When CsRb5Au2C8N8 (P1) is calculated with HSE, the volume is 24.0 Å³/atom.
When BaSrBi$_2$S$_5$ (barium strontium bismuth sulfide) (Cm, No. 8) is calculated with HSE (remark: doubtful: it includes the strain energy of another functional's geometry), the energy of mixing from Ba2Bi2S5 and Sr2Bi2S5 in the C2/m structure is 2.229 meV/atom.
When Fe$_2$CoGe (iron cobalt germanide) (P4/mmm, No. 123) is calculated with PBEsol+SOC, the net magnetic moment is 1.33 μB/atom. Experimentally, Fe2CoGe (F-43m) has a saturation moment per atom of 1.35 μB (polycrystal, 5 K, SQUID magnetometry at 5 T).
When SrIrCoSi2 (I-4m2) is calculated with HSE, the density of states within about 0.2 eV of the Fermi level is 0.207 states/eV per atom, the shear modulus (Hill average) is 80.97 GPa, the Young's modulus (Hill average) is 189.0 GPa, the elastic constant C11 is 263.8 GPa, the elastic constant C12 is 70.65 GPa and the elastic constant C13 is 52.38 GPa.
When AlBAs$_2$ (P$\bar{4}$m2, No. 115) (-0.8% [001] uniaxial strain) is calculated with MS2, the volume is 18.0 Å³/atom.
When CuSnSb (copper tin antimonide) (P3m1, No. 156) is calculated with r²SCAN (remark: without LO-TO splitting), the highest zone-center phonon frequency is 195 cm-1.
When La4Pd2Zn2BC (I4/mmm) (+2.4% uniaxial strain along [100]) is calculated with GGA-PBEsol, the density of states within about 0.2 eV of the Fermi level is 0.670 states/eV per atom, the energy relative to the unstrained cell is 1.899 meV/atom and the uniaxial stress, positive in tension is 1.106 GPa.
When Mg3Y6Al2In (Immm) is calculated with LDA, the density of states within about 0.4 eV of the Fermi level is 0.625 states/eV per atom.
We ran PET-OMat-S+D3(BJ) (machine-learned potential) on Hg2TeSe (Pmn21) and found that its formation energy is -0.09 eV/atom.
When Hf3S5Se (R3) is calculated with r2SCAN+D3(BJ)-ATM+SOC, the calculated band gap is 1.26 eV. Experimentally, Hf3S5Se (alloy, P-3m1) has a band gap of 1.73 eV (300 K, optical absorption edge).
We ran r2SCAN+SOC on Li$_3$SbS$_4$ (lithium thioantimonate) (P$\bar{4}$3m, No. 215) ((001) biaxial strain, ε = +0.5%) and found that its calculated smallest direct gap is 1.710 eV.
When LaPd$_4$Zn$_2$ intermetallic (I4/mmm, No. 139) is calculated with HSE, the density of states within about 0.2 eV of the Fermi level is 0.317 states/eV per atom.
When PbSe2 (I4/mcm) (+1.5% uniaxial strain along [100]) is calculated with optB88-vdW, the lowest optical phonon at the zone centre (negative if imaginary) is -27.24 cm⁻¹.
When YNb2Ni2 (I4/mmm) is calculated with HSE, the formation energy is 0.01 eV/atom.
We ran GGA-PBEsol on NbTa$_2$C$_2$ (niobium tantalum carbide) (R$\bar{3}$m, No. 166) and found that its formation energy is -0.68 eV/atom.
We ran vdW-DF3-opt2 on RbLaSTe (R3m, No. 160) and found that its formation energy is -1.75 eV/atom.
We ran HSE12s on Ti$_3$C$_2$P (P6$_3$/mmc, No. 194) and found that its volume is 11.5 Å³/atom.
We ran GGA-PBEsol on chalcopyrite CuBSe$_2$ (-4.5% [001] uniaxial strain, lateral dimensions fixed) and found that its energy relative to the unstrained cell is 15.36 meV/atom and its uniaxial stress, positive in tension is -6.624 GPa.
We ran GGA-PBEsol on ordered YGa$_{1.5}$Al$_{1.5}$ (Pmmm, No. 47) and found that its density of states within about 0.2 eV of the Fermi level is 0.384 states/eV per atom, its shear modulus (Hill average) is 53.55 GPa, its Young's modulus (Hill average) is 130.3 GPa, its Poisson's ratio (Hill average) is 0.217, its longitudinal speed of sound in a polycrystal is 5.332 km/s and its transverse speed of sound in a polycrystal is 3.205 km/s.
When Mg$_2$NbPd$_3$ intermetallic (P4/mmm, No. 123) is calculated with AM05, the volume is 15.5 Å³/atom.
When Sr3Ga2O6 (I4/mmm) is calculated with WC, the hole mass (harmonic mean over directions) is 1.087 m_e.
When KNaCdTe$_2$ (potassium sodium cadmium telluride) (I$\bar{4}$m2, No. 119) is calculated with GGA-PBEsol (remark: without LO-TO splitting), the highest zone-center phonon frequency is 210 cm-1.
We ran LDA on HfTiSe4 (C2/c) (remark: doubtful: it includes the strain energy of another functional's geometry) and found that its formation energy is -1.26 eV/atom.
We ran GGA-PBEsol on Ge$_7$S$_3$Se$_4$ (R3m, No. 160) (remark: doubtful: the gap is so narrow that the bands may be inverted) and found that its mean electron effective mass is 0.11 m_e.
When fergusonite LaNbO4 (C2/c) is calculated with TASK, the calculated band gap is 4.64 eV. Experimentally, it has a band gap of 4.35 eV (monoclinic fergusonite, powder, UV-vis diffuse reflectance).
We ran r²SCAN on Ca$_2$AgGa intermetallic (P4/mmm, No. 123) and found that its density is 4.348 g/cm³, its mean distance to the nearest neighbour is 3.174 Å, its lattice constant a is 5.219 Å, its lattice constant c is 3.614 Å and its mean distance from the Ga site to its 8 nearest neighbours is 3.174 Å.
We ran SCAN+rVV10 on CaAgF4 (I4/mcm) and found that its calculated band gap is 0.00 eV.
When Mg8SeSTe6 (Pm) is calculated with GGA-PBEsol, the bulk modulus is 40 GPa.
We ran LDA on MgY2N (P63/mmc) (remark: doubtful: it includes the strain energy of another functional's geometry) and found that its formation energy is -1.00 eV/atom.
When Zr3GeO8 (I-42m) (+2.25% shear strain between [001] and [110]) is calculated with HSE, the calculated band gap is 5.73 eV.
We ran r²SCAN on ZnO (I4cm) and found that its volume is 13.3 Å³/atom. Experiment gives ZnO (P63mc) a volume of 11.80 Å³/atom (diffraction).
We ran PET-OMat-S (machine-learned potential) on TaV$_5$N$_3$ (tantalum vanadium nitride) (Cm, No. 8) and found that its shear modulus (Hill average) is 110.8 GPa, its Young's modulus (Hill average) is 290.9 GPa, its highest zone-centre vibration of the computed cell is 671.0 cm⁻¹, its energy of mixing from Ta2N and V2N in the P-31m structure is 32.05 meV/atom, its Poisson's ratio (Hill average) is 0.312 and its longitudinal speed of sound in a polycrystal is 7.150 km/s.